Simulation summary

According to HSE, GdNbO4 [P2/c] has a lowest optical phonon at the zone centre (negative if imaginary) of 112.9 cm⁻¹.
At the r²SCAN level, BaCa2OP2Sr [I4mm] (under uniaxial strain of -1% in the [001] direction) shows a calculated smallest direct gap of 1.122 eV.
According to HSE, scheelite SrWO4 [I41/a] (+1.5% uniaxial strain along [110]) has a calculated band gap of 6.0 eV.
According to HSE, K2HOCl [P21/m] has a calculated band gap of 5.5 eV.
According to HSE, BiKO2 [C2/c] ((010) biaxial strain, ε = +1%) has a calculated smallest direct gap of 2.702 eV.
According to GGA-PBEsol, NbPt [Pmma] has a density of states within about 0.2 eV of the Fermi level of 0.835 states/eV per atom, a mean Fermi velocity of 4.137 10⁵ m/s, a Drude plasma energy (mean over directions) of 5.751 eV and a resistivity times mean free path, ρλ (mean over directions) of 8.610 10⁻¹⁶ Ω m².
According to HSE, AgIn4LaMg [P4/mmm] has a transverse speed of sound in a polycrystal of 2.119 km/s and an elastic Debye temperature of 238.1 K.
According to r2SCAN+D3(BJ), AgCuIn2Te4 [I-42m] (+1% biaxial strain in the (001) plane) has an energy relative to the unstrained cell of 0.966 meV/atom and a mean in-plane stress, positive in tension of 0.486 GPa.
According to PET-OMat-S+D3(BJ) (machine-learned potential), KBiSTe [R3m] has a bulk modulus of 34 GPa.
According to SG4, linzhiite (FeSi2) (remark: without LO-TO splitting) has a highest zone-center phonon of 555 cm⁻¹.
According to r²SCAN, CrCuO6Sc2 [C2/m] has a volume of 11 Å³ per atom.
At the r²SCAN level, Ga5PAs3Sb [R3m] shows a density of 5.152 g/cm³, a mean distance to the nearest neighbour of 2.445 Å, a lattice constant a of 4.044 Å, a lattice constant c of 49.58 Å and a mean distance from the Ga site to its 4 nearest neighbours of 2.479 Å.
In the lab, CuP2 (P21/c) shows a band gap of 1.51 eV (optical absorption edge at room temperature). According to HSE, CuP2 [P21/c] has a calculated band gap of 1.5 eV.
At the r²SCAN level, MgIr2Sn2 [P-3m1] shows a calculated band gap of 0.0 eV.
At the PET-MAD-S 1.6 (machine-learned potential) level, Al3W2 [P4/m] shows a bulk modulus of 161 GPa.
According to evGW0@r2SCAN, ordered Zn0.5Hg0.5S [I-42d] has a calculated band gap of 1.7 eV.
At the HSE level, InNSc2 [R-3m] shows a volume of 17 Å³ per atom.
At the HSE level, ScAlN2 [C2/m] shows a calculated band gap of 1.9 eV.
At the LDA level, GeYZn2 [P4/mmm] ((001) biaxial strain, ε = +1.6%) (remark: without LO-TO splitting) shows a highest zone-center phonon of 228 cm⁻¹.
At the SevenNet-l3i5 (machine-learned potential) level, D022 VPd3 [I4/mmm] (+3% shear strain between [100] and [001]) (remark: without LO-TO splitting) shows a highest zone-center phonon of 230 cm⁻¹.
According to HSE12s, Ag2BiGaS4 [I-4] has an electron effective mass of 0.71 electron masses.
According to GGA-PBEsol, MgCd3Te4 [Pmm2] (+1.2% shear strain between [001] and [010]) has a calculated band gap of 1.0 eV.
At the GW (G0W0@LDA) level, Ca3STe2 [P-3m1] (at the lattice parameters of Sr3STe2) shows a calculated smallest direct gap of 2.923 eV.
At the WC level, CrMoV2 [F-43m] ((001) biaxial strain, ε = +3%) shows a density of states within about 0.2 eV of the Fermi level of 0.928 states/eV per atom and a mean Fermi velocity of 4.630 10⁵ m/s.